Calculated properties

When the (110) surface of BaCu9Si4 [I4/mcm] is calculated with r2SCAN meta-GGA, the work function Φ is 2.94 eV. We ran HSE06 hybrid DFT on orthorhombic calcium indium antimonide Ca5In2Sb6 [Pbam] and found that its computed direct gap Eg^dir is 0.63 eV and its computed band gap in the presence of spin-orbit coupling is 0.54 eV. When it is measured, the optical gap is 0.64 eV (Ca5Ga2As6 type, optical absorption). We ran r²SCAN+rVV10 on monoclinic Ag2CdSnSe2S2 [C2] and found that its rigidity modulus is 12 GPa and its E is 35 GPa. We ran r2SCAN meta-GGA on orthorhombic Ti-Cu-Zn compound TiCu3Zn [Cmcm] and found that its r²SCAN adsorption energy of H2O is -1.14 eV, its r²SCAN adsorption energy of NH3 is -1.41 eV and its E_ads(H2O) − E_ads(NH3) (r2SCAN) is 0.277 eV. When monoclinic CuInTeS [Cc] is calculated with r2SCAN meta-GGA, the ρ_calc is 5.53 g/cm3, the formation energy ΔEcp relative to the most competing phases is 26 meV atom⁻¹ and the energy of cohesion is 3.36 eV/atom. When trigonal Pd-Au-In compound PdAuIn2 [P-3m1] is calculated with r²SCAN+rVV10, the net spin moment is 0.00 μB/atom. When tetragonal AlPO4 [I-4] is calculated with r²SCAN+rVV10, the average volume per atom is 14.7 Å³/atom. Experimentally, it has a volume of 12.94 Å³/atom (diffraction). We ran r2SCAN meta-GGA on a (211)-oriented surface of tetragonal lithium neodymium silicide LiNd2Si2 [P4/mbm] and found that its work function Φ is 3.24 eV. We ran r2SCAN meta-GGA on a neutral Ca vacancy in orthorhombic calcium platinum nitride Ca2PtN2 [Immm] (Ca-rich regime) and found that its ΔEf is 2.63 eV. When tetragonal Sm-Er-Ga compound Sm2ErGa2 [P4/mbm] is calculated with r2SCAN meta-GGA (remark: 4f moments left out), the net spin moment is 0.00 μB/atom. When NaMn(SeO4)2 [C2/m] is calculated with r2SCAN meta-GGA, the elongation of the Wulff polyhedron is 1.08, the flatness of the Wulff polyhedron is 1.51, the area fraction of the dominant facet family in the Wulff shape is 39 %, the weighted surface energy of the Wulff shape is 0.32 J/m2, the energy of formation of a 5 nm nanocrystal is -1.146 eV/atom and the sphericity (Wulff construction) is 0.851. When orthorhombic zirconium beryllium oxide Zr3BeO [Cmcm] is calculated with r2SCAN meta-GGA, the ρ_calc is 6.24 g/cm3, the formation energy ΔEcp relative to the most competing phases is 8 meV atom⁻¹, the energy of cohesion is 6.01 eV/atom and the density of states at the Fermi energy is 0.77 per eV per atom. When Rb4SrI6 [R-3c] is calculated with r²SCAN+rVV10, the average volume per atom is 46.1 Å³/atom. We ran r²SCAN+rVV10 on Ca3SnSe4 [R-3m] and found that its shallow-donor binding energy in the hydrogenic effective-mass approximation is 11.2 meV, its effective Bohr radius of a hydrogenic donor is 27.4 angstrom and its ε_static (point-charge screening) is 23.5. When Zr4CN3 [R-3m] is calculated with r²SCAN+rVV10, the rigidity modulus is 170 GPa and the E is 417 GPa. When orthorhombic AgB3O5 [Pna21] is calculated with r²SCANh, the computed bandgap energy is 3.67 eV. When the (110) surface of La3BiCu2O8 [Amm2] is calculated with r2SCAN meta-GGA, the surface energy σ is 1.03 J/m2. We ran r²SCAN+rVV10 on a Ga self-interstitial in tetragonal Ga4SnSb2Te [I-42m] (remark: may include the filling of a band) and found that its Eb of one added Ga atom is -1.89 eV. We ran r²SCAN, against HSE06's band edges on interstitial Cu in orthorhombic CaTiO3 and found that its depth of the defect's deepest level from the nearer band edge is 1.66 eV. We ran r²SCANh on orthorhombic zirconium nitride Zr3N4 [Pnma] and found that its net spin moment is 0.00 μB/atom. We ran r²SCAN+rVV10 on hexagonal La4TeS3 [P63/mmc] and found that its net spin moment is 0.00 μB/atom. We ran r²SCAN+rVV10 on stannite Cu2BeSnSe4 and found that its compression modulus is 71 GPa. We ran revTPSS on Zr10Si3Sb3 [P-62m] and found that its net spin moment is 0.00 μB/atom. We ran r²SCAN+U on orthorhombic calcium vanadium oxide Ca3V2O7 [Cmc21] and found that its lowest optical phonon frequency at Γ is 113 cm-1. We ran HSEsol on tetragonal magnesium mercury beryllium telluride MgHg15Be16Te32 [I-4] and found that its average volume per atom is 27.1 Å³/atom. When orthorhombic Cr-Pt compound CrPt5 [Cmmm] is calculated with r2SCAN meta-GGA, the largest atom-resolved magnetic moment is 2.99 Bohr magnetons, the magnetization is 0.00 T, the unsigned degree of spin polarisation at EF is 0.00 % and the energy by which FM order is favored over the best competing order is -25 meV per magnetic atom. We ran r²SCAN+rVV10 on BiPd2SbS2 [P21] (elements: Pd and Sb) and found that its lowest Pd–Sb antisite pair formation energy is 2.23 eV. When tetragonal Ce-Mg-Ni compound Ce2MgNi2 [P4/mbm] is calculated with r2SCAN meta-GGA (remark: the magnetic order is undecided), the net spin moment is 0.23 μB/atom. We ran r2SCAN meta-GGA on LuTiSb [I4/mmm] and found that its rigidity modulus is 49 GPa and its E is 122 GPa. When a (40-1)-oriented surface of monoclinic Pb5S2Br6 [C2/m] is calculated with r²SCAN+rVV10, the surface energy σ is 0.24 J/m2. When the (20-21) surface of Mo2AlGe3 [P3212] is calculated with r2SCAN meta-GGA, the surface energy σ is 1.82 J/m2. When tetragonal cesium tantalum nitride CsTaN2 [I-42d] is calculated with r²SCAN+rVV10, the net spin moment is 0.00 μB/atom.